With PBEsol, we obtain for HfSi8Ti2V (C222) an energy of formation of -0.63 eV per atom.
Calculations on Na2MgC2O6 (R-3) with PBEsol yield an energy of formation of -1.96 eV per atom.
Calculations on N5Sc4Y (C2/m) with r2SCAN+D3(BJ) yield an energy of formation of -2.19 eV per atom.
With LDA, we obtain for TiNbN2 (C2/m) an energy of formation of -1.77 eV per atom.
Calculations on rhombohedral antimony(III) selenide (R-3m) with PBE+D3(BJ) yield an energy of formation of -0.27 eV per atom. Experiment gives Sb2Se3 (orthorhombic, Pnma) a formation enthalpy of -127 kJ/mol.
Calculations on K2TaSbO6 (Fm-3m) with PBE yield an energy of formation of -2.11 eV per atom.
Calculations on GeMg2S4Zn (P4mm) with r2SCAN yield an energy of formation of -1.03 eV per atom.
With vdW-DF-cx, we obtain for As3Nb4P (P1) (P1 chemical order, 50% hetero-pairs) (remark: doubtful: it includes the strain energy of another functional's geometry) an energy of formation of -0.79 eV per atom.
Calculations on Nb2S3Se (P3m1) with LDA (remark: doubtful: it includes the strain energy of another functional's geometry) yield an energy of formation of -1.15 eV per atom.
With PBE, we obtain for Ti3C2F (P-4m2) an energy of formation of -0.89 eV per atom.
Calculations on Y4As2S3 (P-6m2) with PBEsol yield an energy of formation of -1.67 eV per atom.
Calculations on Co3Fe4Ni (P4/mmm) with PBE yield an energy of formation of -0.02 eV per atom.
Calculations on O5SbTa (I4mm) with PW91 yield an energy of formation of -1.80 eV per atom.
Calculations on Ca3SSn (Pm-3m) with PET-OMAD-S (machine-learned potential) yield an energy of formation of -1.16 eV per atom.
Calculations on TaW6 (Fmmm) with PBE yield an energy of formation of -0.03 eV per atom.
Calculations on Al2BiO6Ti (P4/mmm) with MACE-MPA-0 (machine-learned potential) yield an energy of formation of -2.27 eV per atom.
With r2SCAN, we obtain for CaF3Li (Pm-3m) an energy of formation of -3.66 eV per atom.
With vdW-DF-cx, we obtain for CsLiMoS4 (F-43m) (remark: doubtful: it includes the strain energy of another functional's geometry) an energy of formation of -0.90 eV per atom.
Calculations on a sheet of BiSbS3 with rSCAN (remark: doubtful: it includes the strain energy of another functional's geometry) yield an energy of formation of -0.31 eV per atom.
Calculations on magnesium germanium nitride (P3m1) with r2SCAN+D3(BJ) yield an energy of formation of -0.55 eV per atom.
With PBEsol+D3, we obtain for Au4RbTl6 (P-6m2) (remark: doubtful: it includes the strain energy of another functional's geometry) an energy of formation of -0.08 eV per atom.
With PBE, we obtain for Cd3Mg3S5Se (P3m1) an energy of formation of -1.00 eV per atom.
Calculations on V4Fe3AgO12 (R-3) with PBE+U yield an energy of formation of -1.96 eV per atom.
Calculations on Co4NbTa (R-3m) with PET-OMat-S (machine-learned potential) yield an energy of formation of -0.19 eV per atom.
With PBE+D3(BJ), we obtain for BrHg2P (R3m) an energy of formation of -0.11 eV per atom.
With PBEsol, we obtain for Bi2Th (P4/nmm) an energy of formation of -0.57 eV per atom.
Calculations on LaSbTe3 (P21/m) with LDA yield an energy of formation of -0.73 eV per atom.
With PBE+D3, we obtain for BiCa2 (I4/mmm) (remark: doubtful: it includes the strain energy of another functional's geometry) an energy of formation of -0.85 eV per atom.
With SevenNet-0 (machine-learned potential), we obtain for Ce2Se6Zr (P-3m1) (remark: doubtful: it relaxed to a cell whose proportions differ from the given one's by over 8%) an energy of formation of -1.47 eV per atom.
Calculations on barium monosilicide (Cmcm) with LAK (remark: doubtful: it includes the strain energy of another functional's geometry) yield an energy of formation of -0.40 eV per atom. In experiments on BaSi (Cmcm), the formation enthalpy is -100 kJ/mol (give or take 0.03, by Knudsen effusion).
Calculations on stannic sulfide (Pa-3) with PET-OMat-S+D3(BJ) (machine-learned potential) yield an energy of formation of -0.35 eV per atom. As measured, SnS2 (P-3m1) has a formation enthalpy of -167.4 kJ/mol, or -0.5783 eV/atom (298 K).
Calculations on Hg6S3Se2Te (P3m1) with PBE yield an energy of formation of -0.14 eV per atom.